At the r2SCAN+rVV10+SOC level, CdMgO4Pb2 (I4mm) shows a harmonic mean of the directional hole effective masses of 1.099 m0.
At the GFN1-xTB (tight binding) level, Co3IrSi4 (R3) shows a shear modulus (VRH average) of 61.99 GPa, an E_Hill of 165.9 GPa, a C11 of 258.5 GPa, a C12 of 136.2 GPa, a C13 of 130.5 GPa and a C33 of 231.9 GPa.
According to PBEsol, Na5MnSO2 (P4/mmm) has a magnetic moment per atom of 0.44 μB/atom.
At the PBE level, CsAsF6 (R-3) (on the lattice of CsSbF6) shows an avg. NN distance rNN of 1.979 angstrom and an As-site bond length averaged over the 6 nearest neighbours of 1.791 angstrom.
According to PBE+D3(BJ), CdHgTe2 (R3m) (remark: doubtful: it includes the strain energy of another functional's geometry) has a formation energy from the elements of -0.20 eV atom⁻¹.
According to HSE06@PBE, a 2D sheet of SSe3W2 (remark: doubtful) has an ionization potential (IP) of 5.21 eV.
According to r²SCAN, K4Cu3NiF12 (Im-3m) has a calculated band gap on the k-point mesh, which may exceed the true gap (0 if below 0.1 eV) of 0.00 eV.
At the PET-OMat-S (machine-learned potential) level, Ag3As2Ca3P (P-6) shows a bulk modulus B of 61 GPa.
According to PET-OMat-S (machine-learned potential), Co2NiPd2 (R3m) (remark: without LO-TO splitting) has a top zone-centre optical mode of 271 cm⁻¹.
According to PBE, GaInPSb (R3m) (ε_[11-20] = -1.5%, uniaxial) has an average volume per atom of 28.5 Å³ per atom.
At the r²SCAN level, Mn2CoPt (P4/mmm) (on the lattice of Mn2CoNi) shows an avg. NN distance rNN of 2.462 angstrom and a Pt-site bond length averaged over the 8 nearest neighbours of 2.576 angstrom.
At the PET-MAD-S 1.6 (machine-learned potential) level, Al2Ga2InSb5 (R3m) shows a formation energy from the elements of -0.23 eV atom⁻¹.
At the r²SCAN level, In3Pb2Se2 (R-3m) shows a density of states within about 0.2 eV of the Fermi energy of 0.564 states/eV per atom.
According to LDA, tetragonal silicon disulfide (I-42d) has a static εr of 8.2.
At the PBE level, hafnium diselenide (HfSe2) (I-42d) shows a C33 of 17.90 GPa, a C44 of 6.19 GPa, a Voigt-Reuss-Hill Poisson ratio ν_VRH of 0.193, a longitudinal sound velocity vl (polycrystalline) of 1.651 km/s, an aggregate shear-wave velocity VS of 1.019 km/s and a Debye temperature derived from elastic moduli of 101.7 K.
Experiment gives CO2 (Pa-3) a volume of 14.82 Å³/atom (150 K, diffraction). At the PBE level, carbon dioxide (CO2) (P63/mmc) shows an average volume per atom of 10.6 Å³ per atom.
In the lab, Bi2O3 (alpha, monoclinic, P21/c) shows a bulk modulus of 85.4 GPa (powder, 300 K, high-pressure synchrotron XRD). According to LDA, bismuth oxide (Bi2O3) (Fd-3m) has a bulk modulus B of 54 GPa.
At the r²SCAN level, InGa2P2As (P3m1) (at 2 GPa) shows an average volume per atom of 22.3 Å³ per atom.
According to PBE, AlIn2N4Y (I-42m) has an average electron effective mass of 0.19 m0.
According to PW91, a 2D sheet of Mo2S3Se (uniaxial ε = +1.6% along the shortest lattice translation) has an average electron effective mass of 0.48 m0.
At the TPSS level, a 2D sheet of SbScSe2Te (in-plane εxx = εyy = +1%) shows a strain energy Es of 1.184 meV per atom and a mean in-plane 2D stress (positive = tensile) of 0.837 N/m.
At the GFN1-xTB (tight binding) level, CoNiSi2 (Pmc21) (biaxial ε∥ = -1.6%, (001) plane) shows a strain energy Es of 3.124 meV per atom and a mean in-plane stress (negative in compression) of -2.314 GPa.
At the AM05 level, CsCl-type RuZr shows a density of states within about 0.2 eV of the Fermi energy of 0.304 states/eV per atom and a Fermi velocity averaged over the Fermi surface of 6.971 10⁵ m/s.
Experiment gives NNbO (P21/c) an optical gap of 2.1 eV (at an unstated temperature, on a film). At the PBE level, NNbO (I41md) (ε_[110] = +2%, uniaxial) shows a calculated lowest direct band-gap energy E_dir of 1.474 eV.